Calculated properties

When the (33-1) face of Hg3TeS2 in Cc, #9 is calculated with r2SCAN+rVV10, the surface energy is 0.32 J/m².
We ran r²SCAN on AgRhBaH6 in F-43m, #216 and found that its volume is 12.1 Å³ per atom.
We ran r²SCAN on O at an interstitial site in AgCu7 in Fm-3m, #225 and found that its binding energy of one added O atom is 0.61 eV, its volume that one added O atom takes up is 10.2 Å³ and its change of the cell's net moment with one O atom added is 0.00 μB.
We ran r²SCAN on Zr4N in Pm-3m (no spin) and found that its volume is 19.0 Å³ per atom.
We ran HSE on pyrochlore NbKO3 and found that its volume is 14.7 Å³ per atom. Experiment gives NbKO3 (P4mm) a volume of 12.98 Å³/atom (diffraction).
We ran r²SCAN on a neutral Mg vacancy in Li2MgGeO4 in Pc (Mg-rich) and found that its defect formation energy is 9.66 eV.
We ran r²SCAN on Hf2NaN3 in Cmcm, #63 and found that its theoretical band gap is 1.04 eV.
We ran RPBE on the (010) face of ZnTi2N in Cmcm, #63 (remark: on (010), next to Ti and Zn) and found that its energy of H2's fragments side by side in RPBE is -0.58 eV.